Calculations on Pb4HgTe5 (space group No. 139) with r2SCAN meta-GGA yield a cell volume per atom of 33.7 Å³ per atom.
Calculations on ThCr2Ge2 (space group No. 139) (external pressure of 7.5 GPa) with r2SCAN meta-GGA yield a density of electronic states g(E) within roughly 0.2 eV on either side of the Fermi level of 0.394 states/eV per atom and a maximum spin magnetic moment on a single atom of 3.155 Bohr magnetons.
Calculations on WTiCo8Al2 (space group No. 156) with EAM (force field) yield a cell volume per atom of 13.2 Å³ per atom.
With MS2, we obtain for Sr2OTe (space group No. 129) (external pressure of 4 GPa) a calculated minimum vertical band gap of 2.056 eV.
With r2SCAN meta-GGA, we obtain for InAl4As4Sb (space group No. 160) (-1% equibiaxial strain in (0001)) (remark: doubtful) a conduction-band effective mass of 0.34 m_0.
Calculations on RaCr2Bi2 (space group No. 139) (+2% biaxial (110) strain at constant perpendicular cell length) with r2SCAN meta-GGA yield a density of electronic states g(E) within roughly 0.2 eV on either side of the Fermi level of 0.503 states/eV per atom, a maximum spin magnetic moment on a single atom of 4.002 Bohr magnetons, a ΔE vs. the undeformed cell of 6.005 meV/atom and a mean in-plane stress (negative in compression) of 1.563 GPa.
Calculations on ScHgIn2 (space group No. 123) with optPBE-vdW yield a density of electronic states g(E) within roughly 0.2 eV on either side of the Fermi level of 0.418 states/eV per atom and a mean carrier speed at the Fermi energy of 7.151 10⁵ m/s.
Calculations on K2PdNiH6 (space group No. 164) with r2SCAN meta-GGA yield an elastic constant C33 of 173.6 GPa, an elastic constant C44 of 6.13 GPa and a Poisson's ratio (Hill) of 0.283.
With PBEsol+D3, we obtain for Al2CS (space group No. 122) (remark: doubtful) a harmonic average of the effective mass of holes over crystal directions of 0.479 m_0.
With optB86b-vdW, we obtain for YNi2Mg3 (space group No. 191) a cell volume per atom of 18.4 Å³ per atom.
With DFT (PBEsol), we obtain for Au2AlGaO4 (space group R-3m) a lowest zone-center optical phonon frequency (negative if imaginary) of 55.80 1/cm.
With DFT (PBEsol), we obtain for MgB2GeO6 (space group No. 148) (external pressure of 2 GPa) a median energy of optical transitions of 11.49 eV.
Calculations on Hg2Zn3Se4Te (space group No. 160) (external pressure of 6 GPa) with SevenNet-l3i5 (machine-learned potential) yield a cell volume per atom of 25.0 Å³ per atom.
With HSE06 hybrid DFT, we obtain for CuMoFe2Pt4 (space group No. 123) (+0.75% equibiaxial strain in (001)) a net magnetic moment μ of 0.95 μB per atom.
With r2SCAN+rVV10, we obtain for ScGeSe3 (space group No. 36) a lattice constant a of 3.780 Å, a unit cell dimension b of 18.93 Å, a c of 6.704 Å, a calculated density of 4.908 g/cm^3 and an average nearest-neighbor distance ⟨dNN⟩ of 2.567 Å.
Calculations on a sheet of AgP2BiSe6 with AM05 yield an electron affinity χ of 4.04 eV.
Calculations on C6H9TlF3NO (space group P21/c) with vdW-DF-C09 yield a calculated band-gap energy of 3.18 eV.
With HSE06 hybrid DFT, we obtain for Zn2CdS3 (space group No. 36) a calculated density of 4.339 g/cm^3, an average nearest-neighbor distance ⟨dNN⟩ of 2.383 Å, a lattice constant a of 11.83 Å, a unit cell dimension b of 6.833 Å, a c of 6.426 Å and an average distance from the S site to its 4 nearest neighbors of 2.417 Å.
With HSE06 hybrid DFT, we obtain for CaInVF6 (space group P312) (-1% uniaxial strain along [0001]) a maximum spin magnetic moment on a single atom of 1.867 Bohr magnetons, a ΔE vs. the undeformed cell of 0.580 meV/atom and a uniaxial normal stress (compression negative) of -0.257 GPa.
With DFT (PBEsol), we obtain for Fe2CoPt2Ni3 (space group Pmmm) an enthalpy of formation of -0.15 eV atom⁻¹.
With r2SCAN meta-GGA, we obtain for Li2Nb2Se3S (space group No. 156) an enthalpy of formation of -1.31 eV atom⁻¹.
With DFT (PBEsol), we obtain for Al7P2NSb4 (space group No. 160) a density of electronic states g(E) within roughly 0.4 eV on either side of the Fermi level of 0.131 states/eV per atom.
Calculations on V3O (space group No. 121) with DFT (PBEsol) yield a density of electronic states g(E) within roughly 0.4 eV on either side of the Fermi level of 0.772 states/eV per atom, an elastic constant C11 of 232.6 GPa, an elastic constant C12 of 97.88 GPa, an elastic constant C13 of 147.2 GPa, an elastic constant C33 of 338.8 GPa and an elastic constant C44 of 90.41 GPa.
With RPA@r2SCAN, we obtain for NbGaF3 (space group No. 221) an enthalpy of formation of -1.67 eV atom⁻¹.
With SCAN, we obtain for ordered Sn0.5Ge0.5O2 (space group No. 14) (remark: doubtful: it includes the strain energy of another functional's geometry) an enthalpy of formation of -1.87 eV atom⁻¹.
Calculations on Cd3Be2Se4Te (space group No. 44) with r2SCAN meta-GGA yield an enthalpy of formation of -0.70 eV atom⁻¹.
Calculations on ZrPt2Se6 (space group C2/m) (-1.2% biaxial strain in the (001) plane) with r2SCAN+D3(BJ) yield a harmonic average of the effective mass of holes over crystal directions of 0.635 m_0, a ΔE vs. the undeformed cell of 1.664 meV/atom and a mean in-plane stress (negative in compression) of -0.971 GPa.
Calculations on Mg3MoN3 (space group No. 63) with r2SCAN meta-GGA yield a d_max from Mg to its first coordination shell of 2.260 Å.
Calculations on MoIr2Co (space group No. 63) with DFT-LDA yield a density of electronic states g(E) within roughly 0.2 eV on either side of the Fermi level of 0.879 states/eV per atom.
Calculations on Zr2WAg (space group No. 123) with r2SCAN meta-GGA yield an enthalpy of formation of 0.01 eV atom⁻¹.
Calculations on keatite (silicon(IV) oxide) (space group No. 96) (strained +3.6% in shear between [001] and [110]) with DFT (PBEsol) yield a calculated minimum vertical band gap of 5.608 eV. When unstrained SiO2 (P42/mnm) is measured, the optical gap is 8.75 eV (single crystal, 290 K, optical absorption threshold).
Calculations on chalcopyrite-type CuPN2 (+1.2% equibiaxial strain in (001)) with HSE06 hybrid DFT yield a lattice constant a of 4.536 Å, a c of 7.528 Å, a calculated density of 5.253 g/cm^3, an average nearest-neighbor distance ⟨dNN⟩ of 1.764 Å, a shortest Cu nearest-neighbour distance of 2.139 Å and a d_max from Cu to its first coordination shell of 2.139 Å. Experimentally, unstrained CuPN2 (I-42d) has a = 4.503, c = 7.616 Å (powder X-ray diffraction).